Calculated properties

ScNbSi4 (space group I4/mmm) | revTPSS | D(E) averaged from about 0.2 eV below to about 0.2 eV above E_F: 0.526 states/eV per atom
fcc gold | WC | D(E) averaged from about 0.2 eV below to about 0.2 eV above E_F: 0.283 states/eV per atom | average Fermi velocity: 13.38 10⁵ m/s
tungsten molybdenum carbide WMoC2 (space group Pmm2) | r2SCAN | D(E) averaged from about 0.2 eV below to about 0.2 eV above E_F: 0.171 states/eV per atom | average Fermi velocity: 5.178 10⁵ m/s
intermetallic W3Re (space group Pm-3n) | PBEsol | D(E) averaged from about 0.2 eV below to about 0.2 eV above E_F: 0.847 states/eV per atom
Ga2InNSb2 (space group P3m1) | revPBE | D(E) averaged from about 0.2 eV below to about 0.2 eV above E_F: 0.273 states/eV per atom
tantalum niobium phosphide TaNbP2 (space group Pmm2), ε_[100] = +0.5%, uniaxial | PBEsol | D(E) averaged from about 0.2 eV below to about 0.2 eV above E_F: 0.182 states/eV per atom | strain energy per atom: 0.217 meV/atom | uniaxial stress (tension positive): 1.098 GPa
intermetallic AgIn2 (space group I4/mmm), P = 1 GPa | WC | D(E) averaged from about 0.2 eV below to about 0.2 eV above E_F: 0.430 states/eV per atom | average Fermi velocity: 11.54 10⁵ m/s
Li (space group Im-3m) | revPBE | D(E) averaged from about 0.2 eV below to about 0.2 eV above E_F: 0.476 states/eV per atom | average Fermi velocity: 8.508 10⁵ m/s | polarization-averaged intraband plasma energy: 6.691 eV | (ρλ)_avg over directions: 9.608 10⁻¹⁶ Ω m² [lab value: plasma energy = 6.4 eV (by fitting optical data)]